Simulation summary

Hf4CoNi3Ge4 (space group I-42m) (-2% biaxial strain in the (001) plane) was studied in GGA-PBEsol, where its computed band gap equals 0.0 eV.
Within r²SCAN, Sc5Sb4O (space group Immm, orthorhombic) is found to have a computed band gap of 0.0 eV.
Nb3Al2Mo4 (space group P-3m1, trigonal) was studied in LDA (VWN), where its computed band gap equals 0.0 eV.
Within HSE06+D3, C11H8BrN3O (space group P-1) (at 1 GPa) is found to have a computed band gap of 3.1 eV.
Mn2FePtNi8 (space group Cm) was studied in GGA-PBEsol, where its computed band gap equals 0.0 eV.
ordered Cs0.75Na0.25S (space group Immm, orthorhombic) was studied in GGA-PBEsol, where its computed band gap equals 1.1 eV.
tantalum dioxide (space group I41/a, tetragonal) ([110]–[001] shear strain: +4.5%) was studied in r²SCAN+SOC, where its computed band gap equals 0.7 eV. Experimentally, TaO2 (P42/mnm) has a band gap of 0.3 eV (film, spectroscopic ellipsometry).
Ba2ScTaO6 (space group P4/mmm, tetragonal) (ε_[001] = -0.5%, uniaxial) was studied in PBE0, where its computed band gap equals 3.1 eV. Measurements on unstrained Ba2ScTaO6 (Fm-3m) find a band gap of 4.66 eV (powder, diffuse reflectance).